compound	symmetry	system	experiment	theory	remark	E$_{form}$ [eV atom⁻¹]
orthorhombic ordered Al$_{0.5}$In$_{0.5}$Se	Pmmn	2 + 2 superlattice	-	MACE-MPA-0 (machine-learned potential)	-	-0.58
monoclinic Ti$_2$PdIrSiGe	Pm	1 + 1 superlattice	-	SevenNet-l3i5 (machine-learned potential)	-	-0.83
anti-Ruddlesden–Popper Ca$_4$As$_2$O	-	-	-	HSE06	-	-1.82
orthorhombic vanadium tungsten boride (VWB$_4$)	Pmma	2 + 2 superlattice	-	PET-MAD-S 1.6 (machine-learned potential)	-	-0.43
TaNbFe4Pt2	P4/mmm	1 + 1 superlattice	-	PET-OMat-S (machine-learned potential)	-	-0.29
cubic W-Sn-Pb compound W$_6$SnPb	Pm-3	1 + 1 superlattice	-	HSE06	-	0.62
trigonal bismuth oxide (Bi$_2$O$_3$)	P-3m1	-	Bi2O3 (P21/c): formation enthalpy = -573.9 kJ/mol	HSE06	-	-1.04
tetragonal Fe-Co-Ni-W compound Fe$_2$CoNi$_4$W	P4/mmm	2 + 2 superlattice	-	PET-OMat-S (machine-learned potential)	-	-0.03
hexagonal indium antimonide (InSb$_2$)	P6/mmm	-	-	PBEsol	-	0.07
orthorhombic BaSrNi$_2$Zn$_2$Si$_4$	C222	-	-	PET-OMat-S (machine-learned potential)	-	-0.35
TiPdNiAl	F-43m	-	-	r2SCAN	-	-0.68
orthorhombic ordered TaMo$_{1.5}$W$_{1.5}$	Pmmn	2 + 2 superlattice	-	PBEsol	-	-0.11
cubic Ta-Co-Cu compound TaCo$_4$Cu	F-43m	-	-	r2SCAN	-	-0.02
orthorhombic TiNiPt$_2$AlGa	Pmm2	2 + 2 superlattice	-	r2SCAN	-	-0.70
hexagonal ordered GaTe$_{0.5}$S$_{0.5}$	P6$_3$mc	-	-	vdW-DF-cx	doubtful: it includes the strain energy of another functional's geometry	-0.46
hexagonal scandium antimonide (ScSb)	P6$_3$/mmc	-	ScSb (Fm-3m): formation enthalpy = -224 kJ/mol (298 K, direct synthesis calorimetry)	rVV10	doubtful: it includes the strain energy of another functional's geometry	-0.91
rhombohedral Nb$_2$Ta$_2$Co$_6$AgIr	R3m	1 + 1 superlattice	-	r2SCAN+rVV10	doubtful: it includes the strain energy of another functional's geometry	0.06
monoclinic Nb$_2$SnSiAs$_2$	P2$_1$/m	2 + 2 superlattice	-	PET-OMat-S (machine-learned potential)	-	-0.32
trigonal ordered Sr$_{0.5}$Ca$_{0.5}$O	P-3m1	3 + 3 superlattice	-	HSE06	-	-2.89
orthorhombic Pd-Au compound PdAu$_4$	Immm	-	-	PET-OMAD-S (machine-learned potential)	-	-0.06
trigonal ruthenium arsenide (Ru$_3$As$_2$)	P-3m1	-	-	PBEsol	-	-0.08
MnCo2Sn	Fm-3m	-	formation enthalpy = -62.41 kJ/mol (powder, 298 K, high-temperature direct synthesis calorimetry)	PBEsol	-	-0.11
In4TeS	Amm2	-	-	r2SCAN	-	-0.31
monoclinic hafnium zirconium cadmium carbide (HfZrCdC)	C2/m	2 + 2 superlattice	-	SOGGA	doubtful: it includes the strain energy of another functional's geometry	-0.64